First-principles data

1. stannite Cu2ZnSnS4: B3LYP theoretical max. energy gap near EF 1.498 eV, theoretical HOMO-LUMO energy gap ΔEHL 1.498 eV
2. Pb4SnSeTe4 (R-3m, #166), Ge atom occupying a Sn lattice site (GeSn), 1 in 4: DSH theoretical max. energy gap near EF 0.680 eV, theoretical HOMO-LUMO energy gap ΔEHL 0.680 eV
3. Ba2AuO2Cl (R-3m, #166): DD-RSH-CAM theoretical max. energy gap near EF 5.144 eV, theoretical HOMO-LUMO energy gap ΔEHL 5.144 eV
4. CuZn2AlTe4 (I-42m, #121): r2SCAN theoretical max. energy gap near EF 1.640 eV, theoretical HOMO-LUMO energy gap ΔEHL 1.640 eV
5. ZnSnPAs (I2_12_12_1, #24), Cd atom occupying a Zn lattice site (CdZn), 1 in 8: HSE06 theoretical max. energy gap near EF 1.091 eV, theoretical HOMO-LUMO energy gap ΔEHL 1.091 eV
6. K2LiScCl6 (I4/m, #87), Cs atom occupying a K lattice site (CsK), 1 in 10: HSE06 theoretical max. energy gap near EF 5.487 eV, theoretical HOMO-LUMO energy gap ΔEHL 5.487 eV
7. Ga2Al4P3As3 (Pmm2, #25), Ge atom occupying a Ga lattice site (GeGa) (next to 2 As and 2 P), 1 in 4: r2SCAN theoretical max. energy gap near EF 1.180 eV, theoretical HOMO-LUMO energy gap ΔEHL 0.000 eV
8. La2PbSnO6 (R3, #146), neutral Pb-site vacancy (VPb), 40-atom cell: HSE06 (remark: doubtful) theoretical max. energy gap near EF 1.920 eV
9. AuInCr4S8 (F-43m, #216), neutral Cr-site vacancy (VCr), 28-atom cell: HSE06 theoretical max. energy gap near EF 0.482 eV, theoretical HOMO-LUMO energy gap ΔEHL 0.482 eV, total spin magnetic moment of the cell 18 Bohr magnetons, highest spin moment of any atom 3.081 Bohr magnetons
10. Ga2B5N6As (Cm, #8), neutral N-site vacancy (VN) (site 4 of 6), 42-atom cell: HSE06 theoretical max. energy gap near EF 1.673 eV, theoretical HOMO-LUMO energy gap ΔEHL 0.000 eV
11. Sc5Al3N8 (R-3m, #166): HSE06 theoretical max. energy gap near EF 1.506 eV, theoretical HOMO-LUMO energy gap ΔEHL 1.506 eV
12. TaCoSi (F-43m, #216), W atom occupying a Ta lattice site (WTa), 1 in 8: r²SCAN+SOC theoretical max. energy gap near EF 1.153 eV, theoretical HOMO-LUMO energy gap ΔEHL 0.000 eV
13. Cd2Zn3O5 (R-3m): r²SCAN+D4 theoretical max. energy gap near EF 0.735 eV, theoretical HOMO-LUMO energy gap ΔEHL 0.735 eV; vs experiment: Cd0.4Zn0.6O (alloy, wurtzite, P63mc): optical gap 2.95 eV (direct, electrodeposited polycrystalline film, optical transmission)
14. hexagonal YInO3 (P6_3cm, #185), Ta atom occupying an Y lattice site (TaY) (site 2 of 2), 1 in 6: r2SCAN theoretical max. energy gap near EF 2.201 eV, theoretical HOMO-LUMO energy gap ΔEHL 0.000 eV; vs experiment: undoped YInO3 (P63cm): band gap 3.8 eV (powder, diffuse reflectance edge)
15. Cs3CdBr5 (I4/mcm, #140), Ga atom occupying a Cd lattice site (GaCd), 1 in 4: PBEsol+D3(BJ) theoretical max. energy gap near EF 1.856 eV, theoretical HOMO-LUMO energy gap ΔEHL 0.286 eV
16. Ag2ZnSiS4 (Pc, #7), Ge atom occupying a Si lattice site (GeSi), 1 in 4: PBEsol+D3(BJ) theoretical max. energy gap near EF 1.421 eV, theoretical HOMO-LUMO energy gap ΔEHL 1.421 eV; vs experiment: undoped Ag2ZnSiS4 (Pc): optical gap 3.28 eV
17. AlBAs2 (R3m, #160), neutral antisite As on the Al sublattice (AsAl) (site 2 of 2), 72-atom cell: mTASK theoretical max. energy gap near EF 0.710 eV, theoretical HOMO-LUMO energy gap ΔEHL 0.710 eV
18. Ca2LaNbO6 (R3, #146), S atom occupying an O lattice site (SO) (next to 2 Ca, 1 La and 1 Nb), 1 in 18: LC-ωPBE theoretical max. energy gap near EF 9.511 eV, theoretical HOMO-LUMO energy gap ΔEHL 9.511 eV
19. Ag2O3 (Fdd2, #43), Sc atom occupying an Ag lattice site (ScAg), 1 in 12: PBEsol theoretical max. energy gap near EF 0.391 eV, theoretical HOMO-LUMO energy gap ΔEHL 0.391 eV
20. Hf3ZrO8 (Pm), neutral Zr-on-Hf antisite (site 3 of 3), 48-atom cell: HSE06 theoretical max. energy gap near EF 4.775 eV, theoretical HOMO-LUMO energy gap ΔEHL 4.775 eV
21. TiRuO3 (R-3, #148), neutral antisite Ti on the Ru sublattice (TiRu), 40-atom cell: r2SCAN theoretical max. energy gap near EF 0.630 eV, theoretical HOMO-LUMO energy gap ΔEHL 0.000 eV
22. B4PAsSb2 (I-42m, #121): SCAN theoretical max. energy gap near EF 0.920 eV, theoretical HOMO-LUMO energy gap ΔEHL 0.920 eV
23. HgCdSTe (R3m, #160), neutral antisite Cd on the Hg sublattice (CdHg), 28-atom cell: B3LYP (remark: doubtful: the run may have ended in a false, metastable or unconverged electronic or spin state) theoretical max. energy gap near EF 0.476 eV, theoretical HOMO-LUMO energy gap ΔEHL 0.476 eV
24. Hf2PtS3Se3, neutral S vacancy (site 2 of 3) in a sheet, 27-atom cell: HISS+SOC theoretical max. energy gap near EF 0.849 eV, theoretical HOMO-LUMO energy gap ΔEHL 0.849 eV